DFT results

Q: What does DD-RSH-CAM+SOC give for Ir substituting for As in CaIn2As2O7 (R32) (1 in 6)?
A: The theoretical widest gap near the Fermi level is 4.963 eV and the theoretical gap between filled and empty levels is 4.963 eV.

Q: What does HSE give for Ta2Nb4CN5 (C2/m)?
A: The density of states within about 0.4 eV of the Fermi level is 0.231 states/eV per atom.

Q: What does r²SCAN give for Lu incorporated on the La sublattice (LuLa) in LaInOSe2 (Aem2, No. 39) (1/8 substitution)?
A: The lattice constant a is 13.43 Å, the lattice constant b is 5.795 Å, the lattice constant c is 5.876 Å, the mean distance from the doped site to its 4 nearest neighbours is 2.212 Å and the change in volume per atom is -1.375 %.

Q: What does HSE give for a neutral native Rh interstitial (Rh_i) in La2Rh4InSn3 (P-4m2, No. 115) (30-atom cell, chemical potentials of the pure elements) (remark: doubtful: it includes the strain energy of another functional's geometry)?
A: The formation energy is 0.24 eV.

Q: What does HSE give for Sc4SbTe4 (C2/m, No. 12)?
A: The formation energy is -1.38 eV per atom.

Q: What does HISS+SOC give for a two-dimensional structure of Ca2HgI4 (R-3m, No. 166) (1 layer thick)?
A: The electron affinity is 2.38 eV.

Q: What does GGA-PBEsol give for Pt incorporated on the Cu sublattice (PtCu) in TiCoCu (P4/nmm, No. 129) (1/8 substitution)?
A: The density of states within about 0.4 eV of the Fermi level is 0.775 states/eV per atom, the spin polarisation near the Fermi level is -31.01 %, the net spin moment of the cell is 5.808 μB and the largest spin moment on one atom is 1.239 μB.

Measurements on CaWO4 (I41/a) find a volume of 13.02 Å³/atom (298 K, diffraction).
Q: What does GGA-PBEsol give for calcium wolframate (I41/amd, No. 141)?
A: The volume is 14.9 Å³ per atom.

Q: What does r²SCAN give for the (010) surface of InGa2P2Sb (Imm2) (10.3 Å film)?
A: The electron affinity is 4.16 eV.

Task: estimate the HSE result for a (11-20) slab of V4SnC2Se (P-6m2, No. 187) (slab thickness = 4.6 Å).
Answer: density of states within about 0.2 eV of the Fermi level 0.328 states/eV per atom

Task: estimate the r²SCAN result for tritin tetraoxide (Pbam, No. 55).
Answer: density 6.085 g/cm³, mean distance to the nearest neighbour 2.106 Å, lattice constant a 7.520 Å, lattice constant b 9.405 Å, lattice constant c 3.242 Å and mean distance from Sn to its 6 nearest neighbours 2.440 Å

Q: What does GGA-PBEsol give for K2SCl6 (C2/m, No. 12)?
A: The elastic Debye temperature is 218.2 K.

Q: What does HSE give for Te incorporated on the Al sublattice (TeAl) in scandium orthoaluminate perovskite (Pnma, No. 62) (1/8 substitution)?
A: The substitution energy is 11.53 eV.

Q: What does r²SCAN give for Ti2Al3Pt3 (Pmmn, No. 59)?
A: The density is 10.37 g/cm³, the mean distance to the nearest neighbour is 2.641 Å, the lattice constant a is 3.912 Å, the lattice constant b is 8.012 Å, the lattice constant c is 7.787 Å and the mean distance from Ti to its 12 nearest neighbours is 2.788 Å.

Q: What does GGA-PBEsol give for the (11-20) surface of In2Al3P4Sb (R3m) (6.1 Å film)?
A: The electron affinity is 4.95 eV.

Measurements on bulk Y2O3 (Ia-3) find a band gap of 5.6 eV (approximate).
Task: estimate the HSE result for a (001) slab of B-type yttrium sesquioxide (slab thickness = 22.5 Å).
Answer: theoretical smallest direct gap 1.880 eV

Q: What does r2SCAN+D4 give for a neutral native Cl interstitial (Cl_i) in LiZnCl3 (C2/m, No. 12) (30-atom cell, chemical potentials of the pure elements) (remark: doubtful: it includes the strain energy of another functional's geometry)?
A: The formation energy is 1.11 eV.

Q: What does HSE give for a (010) slab of Sr3Au2Ga4 (C2/m, No. 12) (slab thickness = 4.5 Å)?
A: The density of states within about 0.2 eV of the Fermi level is 0.322 states/eV per atom.

Task: estimate the GGA-PBEsol result for Mn substituting for Sc (site 2 of 5) in Sc12FeAl3 (P4/mmm) (1 in 24).
Answer: lattice constant a 4.343 Å, lattice constant c 17.11 Å, mean distance from the doped site to its 12 nearest neighbours 2.977 Å and change in volume per atom -1.810 %

Task: estimate the HSE result for RhPd7 (Fm-3m, No. 225).
Answer: density of states within about 0.4 eV of the Fermi level 1.200 states/eV per atom

Q: What does SevenNet-0 (machine-learned potential) give for a neutral Sr-on-Sn antisite defect (SrSn) (5-fold site) in Sr2Au4AgSn3 (P-4m2, No. 115) (30-atom cell, chemical potentials of the pure elements)?
A: The formation energy is -0.07 eV.

Q: What does HSE give for a (100) slab of Fr2VOF5 (I4mm, No. 107) (slab thickness = 12.7 Å)?
A: The surface energy is 0.11 J/m².

Task: estimate the r2SCAN+D3(BJ) result for As incorporated on the Se sublattice (AsSe) in 2H-niobium(IV) selenide (P63/mmc, No. 194) (1/16 substitution).
Answer: substitution energy 1.66 eV

Task: estimate the PET-OMat-S (machine-learned potential) result for Ba2SrMg2As4 (C2/m, No. 12).
Answer: formation energy -0.98 eV per atom

Task: estimate the HSE result for S incorporated on the As sublattice (SAs) in ordered Cs1.5Li1.5As (R-3m, No. 166) (1/8 substitution).
Answer: theoretical widest gap near the Fermi level 1.681 eV and theoretical gap between filled and empty levels 0.000 eV

Q: What does GGA-PBEsol give for a (010) slab of NbCuTe2 (P21/m, No. 11) (slab thickness = 3.8 Å)?
A: The work function is 4.43 eV.

Task: estimate the HSE result for Rb2CuAuIBr5 (Fmm2, No. 42).
Answer: volume 34.8 Å³ per atom

Q: What does MACE-MPA-0 (machine-learned potential) give for a (010) slab of YPtAg (Cmcm, No. 63) (slab thickness = 9.5 Å)?
A: The surface energy is 1.29 J/m².

Q: What does LDA give for a sheet of Pb2CdI6 (P-31m) (1 layer) (remark: doubtful: it includes the strain energy of another functional's geometry)?
A: The formation energy is -0.87 eV per atom.

Q: What does GGA-PBEsol give for Hf2SnSiO8 (Imm2, No. 44)?
A: The static dielectric constant is 27.6.

Task: estimate the GGA-PBEsol result for a neutral P vacancy in BaAg6P2 (P4/mmm) (36-atom cell, from the pure elements).
Answer: formation energy 0.86 eV

Task: estimate the HSE result for the (100) surface of Pd5Ag2 (C2/c) (12.3 Å film) (remark: doubtful: it includes the strain energy of another functional's geometry).
Answer: surface energy 1.53 J/m²